Calculated properties

| formula | symmetry | system | method | remark | result | measured |
|---|---|---|---|---|---|---|
| Ti3MoAl2 | Cmmm, no. 65 | keeping the Ti3MoGa2 lattice | r²SCAN | - | θD^el 474.6 K | - |
| Ag3Ru4 | R-3m, no. 166 | (0001)-plane biaxial strain: -1% | r²SCAN | - | unit-cell parameter a 2.718 Å; length of lattice vector c 49.16 Å; theoretical density 11.53 g/cc; nearest-neighbor distance averaged over all atoms 2.619 Å; shortest Ru–neighbor distance in the first coordination shell 2.546 Å; largest Ru–ligand distance in the first coordination shell 2.923 Å | - |
| In3GaP3Sb | Cm, no. 8 | - | revTPSS | doubtful: it includes the strain energy of another functional's geometry | formation energy from the elements -0.10 eV atom⁻¹ | - |
| Hf2Pd3Au4 | C2/m | - | r²SCAN | - | shortest Pd–neighbor distance in the first coordination shell 2.747 Å; largest Pd–ligand distance in the first coordination shell 2.998 Å | - |
| AgCuInGaSe4 | I-4, no. 82 | - | r²SCAN0 | - | calculated bandgap energy 1.92 eV | - |
| RbTe | P-62m | at 2 GPa | PBEsol | doubtful: the gap is so narrow that the bands may be inverted | CBM effective mass 0.17 m₀ | - |
| NaLiRaSnSe4 | I-4, no. 82 | - | HSE06 | - | cell volume per atom 29.4 Å³ per atom | - |
| TiRhCoIn | I-4m2, no. 119 | - | vdW-DF-cx | - | magnetic moment 0.00 μB/atom | - |
| C14H16Cl2N2O6 | P-1, no. 2 | (100) plane strained biaxially by +2.4%, remaining dimensions unchanged | r²SCAN+D3(BJ) | doubtful: the result may have an error that comes from the set-up or the analysis | hole conductivity effective mass (directional harmonic mean) 5.491 m₀ | - |
| Pb7S5Se2 | C2/m, no. 12 | (001)-plane biaxial strain: +3% | HSE06 | - | calculated minimum direct band gap 0.925 eV; strain energy per atom 13.92 meV/atom; average in-plane stress (tensile positive) 2.630 GPa | - |
| CaPt2As | I-42d, no. 122 | - | PET-OMat-S (machine-learned potential) | - | cell volume per atom 25.7 Å³ per atom | - |
| Tl2MgFCl3 | Immm, no. 71 | - | HSE06 | - | cell volume per atom 24.9 Å³ per atom | - |
| Al3N2As | I-4m2, no. 119 | - | PET-OMAD-S (machine-learned potential) | - | cell volume per atom 13.7 Å³ per atom | - |
| PbSi5CGe5 | P3m1, no. 156 | - | PET-OMAD-S (machine-learned potential) | doubtful: it relaxed to a cell whose proportions differ from the given one's by over 8% | formation energy from the elements 0.29 eV atom⁻¹ | - |
| wurtzite HgS | P63mc, no. 186 | - | r²SCAN | - | cell volume per atom 26.2 Å³ per atom | HgS (F-43m): volume 25.05 Å³/atom (diffraction) |
| Mg2CuGaSe4 | Aem2, no. 39 | - | PBEsol | - | formation energy from the elements -0.80 eV atom⁻¹ | - |